β′-molybdic anhydride | r2SCAN | energy of formation: -2.07 eV per atom [expt.: MoO3 (Pnma): formation enthalpy -744.5 kJ/mol, or -1.929 eV/atom (powder, combustion calorimetry)]
Ag2SiAs2 (I-42d) | HSE06 | theoretical least direct gap: 0.55 eV | theoretical band gap with spin-orbit coupling: 0.54 eV
ZrIr2CdBi2 intermetallic (I-42d) | r²SCAN+rVV10 | density: 12.43 g/cm³ | energy above competing phases: 152 meV/atom | cohesive energy: 4.91 eV/atom | states at Fermi level: 0.43 per eV per atom
vanadium tungsten oxide (VWO4) (C2/m) | r²SCAN+U | largest atomic moment: 1.54 μB | magnetisation: 0.00 T | lead of parallel spins over the best other order: -7 meV per magnetic atom
ytterbium copper oxide (YbCuO2) (R-3m) | r²SCAN+U | energy of formation: -2.43 eV per atom
barium gallium silicide (BaGaSi5) (Pnma) | PBEsol | theoretical band gap: 0.00 eV
vanadium boride (V2B3) (Cmcm) | r2SCAN | energy of formation: -0.85 eV per atom [expt.: formation enthalpy -345.18 kJ/mol (298 K)]
platinum(IV) selenide (PtSe2) (P63/m), temperature: 300 | Boltzmann equation in PET-MAD, on a structure that the potential relaxed and DFT didn't | mean lattice thermal conductivity at 300 K by the Boltzmann equation in a learned potential: 15.38 W/(m K) | lattice thermal conductivity in its best direction at 300 K by the Boltzmann equation in a learned potential: 32.14 W/(m K) | lattice thermal conductivity in its worst direction at 300 K by the Boltzmann equation in a learned potential: 7.00 W/(m K) | ratio of the best direction's lattice thermal conductivity to the worst's at 300 K by the Boltzmann equation in a learned potential: 4.59 | mean lattice thermal conductivity with one isotope of each element at 300 K by the Boltzmann equation in a learned potential: 15.97 W/(m K) | mean width of the phonons, as a share of their frequency, at 300 K by the Boltzmann equation in a learned potential: 0.33 % [expt.: PtSe2 (P-3m1): thermal conductivity 4.6 W/(m K) (give or take 0.7, along c, at room temperature, by frequency-domain thermoreflectance, on a bulk crystal)]
rubidium potassium oxide (Rb2K4O) (P-6m2), (21-31) face | r2SCAN (remark: perhaps lowered by a distortion) | surface energy: 0.09 J/m²
RbCa2Y3In2Te8 (C2/m) | r2SCAN | energy of formation: -1.45 eV per atom
CoPd2Be15 intermetallic (P3m1), (10-11) face, without spin polarization | r2SCAN | surface energy: 2.37 J/m²
PdSiSe (Pca21), (010) face | r2SCAN | surface energy: 0.49 J/m²
bismuth iron tantalum oxide (Bi2FeTa3O12) (Pc) | r²SCAN+U, with HSE06's ε∞ | static permittivity: 76.2
Sr8Be2GeSi5B4O28 (P1) | r2SCAN | volume: 12.2 Å³ per atom
Li4La3Pt4 intermetallic (Immm), (001) face | r2SCAN | surface energy: 0.85 J/m²
MgAg7 intermetallic (Fm-3m) | r2SCAN | theoretical band gap: 0.00 eV
Sr5Cu6O14 (P-1) | r²SCAN+U | energy of formation: -1.65 eV per atom
GeSi7C8 (P63mc), (10-12) surface | r2SCAN (remark: may be polar) | surface energy: 3.26 J/m²
titanium tantalum niobium nitride (Ti6Ta5NbN14) (P1) | r2SCAN | energy of formation: -1.57 eV per atom
brannerite-type CdV2O6 (C2/m) | r2SCAN | electronic permittivity by r2SCAN: 5.44
ScNi4In (F-43m) | r2SCAN | volume: 13.3 Å³ per atom
sodium yttrium oxide (NaYO2) (R-3m) | DD-r²SCANH with spin-orbit coupling | excess of the least direct gap over the band gap by DD-r2SCANH: 0.00 eV
Al2PS (P4/mmm), spin-orbit: if heavy | phonons alone in r²SCAN, at 300 K | phonon-limited resistivity at 300 K: 8.98 μΩ cm | mean free path of electrons at 300 K in r2SCAN, with any correction for spin-orbit coupling: 15.5 nm
Re6RuOs intermetallic (P-6m2), wavelength: 633, thickness: 10 | r2SCAN | yellowness b*: -1 | chroma C*: 1 | share of sunlight that a flat surface absorbs: 36 % | transmittance of daylight through a film 10 nm thick: 19 % | width of the hyperbolic range of photon energy: 0.00 eV | contrast of the reflectance between polarisations at 633 nm: 9 points